Calculated properties

Q: What does optB86b-vdW give for LiAg₂SbS₄ (I4̄)?
A: The ΔE_f is -0.43 eV/atom.

Q: What does PBEsol+DMFT give for ScCoAl2 (P4/mmm)?
A: The calculated band gap is 0.00 eV.

Q: What does MS2 give for Heusler MnCo₂Ge (P = 2.5 GPa)?
A: The magnetic moment is 1.25 μ_B/atom.
As measured, MnCo2Ge (L21, Fm-3m) at ambient pressure has a saturation moment per atom of 1.28 μB (spontaneous magnetisation at 4.2 or 5 K).

Task: estimate the PET-OMat-S+D3(BJ) (machine-learned potential) result for Cu2InAlTe4 (I-4).
Answer: atomic volume 28.3 Å³ per atom

Task: estimate the LDA result for ZnNbF₆ (P312).
Answer: N(E) within ~0.2 eV of E_F 1.481 states/eV per atom, shear modulus (VRH average) 25.92 GPa, isotropic Young's modulus in the Voigt–Reuss–Hill (VRH) scheme 68.52 GPa, elastic tensor component C11 78.70 GPa, elastic tensor component C12 45.80 GPa and elastic tensor component C13 56.53 GPa

Task: estimate the PBEsol result for BaAu₂Si (Pmmn).
Answer: atomic volume 24.3 Å³ per atom

Q: What does LDA give for MgCdS₂ (R3̄m)?
A: The atomic volume is 23.4 Å³ per atom.

Q: What does r2SCAN give for TiCrN₂ (P4/mmm)?
A: The calculated band gap is 0.00 eV.

Q: What does PBEsol give for BaSrZr₂O₆ (P6̄m2) (remark: doubtful: the cell and its end members may not have kept one structure)?
A: The formation energy referenced to the P63/mmc phases of BaZrO₃ and SrZrO₃ is 3.594 meV/atom.

Q: What does r2SCAN give for Ba₃MgO₄ (Pmmm)?
A: The atomic volume is 18.5 Å³ per atom.

Q: What does r2SCAN give for Ta₂Ru₂NiCo₃ (C2/m)?
A: The intrinsic resistivity at 300 K is 19.3 μΩ-cm.

Q: What does PBEsol give for BeHgS₂ (Cm)?
A: The reciprocal of the direction-averaged inverse hole effective mass is 0.377 m_e, the shear modulus (VRH average) is 32.59 GPa, the isotropic Young's modulus in the Voigt–Reuss–Hill (VRH) scheme is 85.38 GPa, the VRH Poisson's ratio is 0.310 and the longitudinal wave velocity of the polycrystalline aggregate is 4.434 km/s.

Q: What does HSE06+D3 give for Ga2SeS (P3m1)?
A: The calculated minimum direct band gap is 2.317 eV.

Task: estimate the MS-B86bl result for HfZr₂N₂ (Immm).
Answer: atomic volume 14.4 Å³ per atom

Q: What does PBEsol give for TaNbWMo (F-43m)?
A: The ΔE_f is -0.11 eV/atom.

Task: estimate the DD-RSH-CAM result for Al₂GaN₃ (R3).
Answer: calculated band gap 5.50 eV
Experiment gives Al2GaN3 (alloy, P63mc) a band gap of 4.87 eV (film, optical transmittance and reflectance).

Task: estimate the PET-OMAD-S (machine-learned potential) result for BaCaCdAg (Amm2).
Answer: incompressibility 23 GPa

Q: What does PET-OMat-S (machine-learned potential) give for Y₂RuNi₃ (R3̄m)?
A: The ΔE_f is -0.38 eV/atom.

Q: What does HSE06 give for BaAu (R3̄m) (remark: doubtful)?
A: The N(E) within ~0.2 eV of E_F is 0.465 states/eV per atom and the mean carrier speed at the Fermi energy is 4.808 10⁵ m/s.

Q: What does vdW-DF2 give for In₃AlAs₃Sb (R3m)?
A: The ΔE_f is -0.24 eV/atom.

Task: estimate the r2SCAN result for In₆N₃PAs₂ (P31m) (P = 8 GPa).
Answer: atomic volume 19.5 Å³ per atom

Q: What does r2SCAN give for Ta₂NbSi₂ (P4/mbm)?
A: The e-ph resistivity at room temperature (I ∥ ab) is 36.22 μΩ-cm, the ρ_ph(300 K) along c is 92.43 μΩ-cm, the λ_e-ph is 0.731 and the electronic MFP λ_e (T = 300 K) is 3.203 nm.

Q: What does rVV10 give for 2H-NbSe₂ ((0001) in-plane biaxial strain of +1.5%) (remark: without LO-TO splitting)?
A: The highest-frequency Γ mode without LO–TO splitting is 269 cm-1.

Task: estimate the PBEsol result for SrZn4Si3 (P4/mmm).
Answer: incompressibility 77 GPa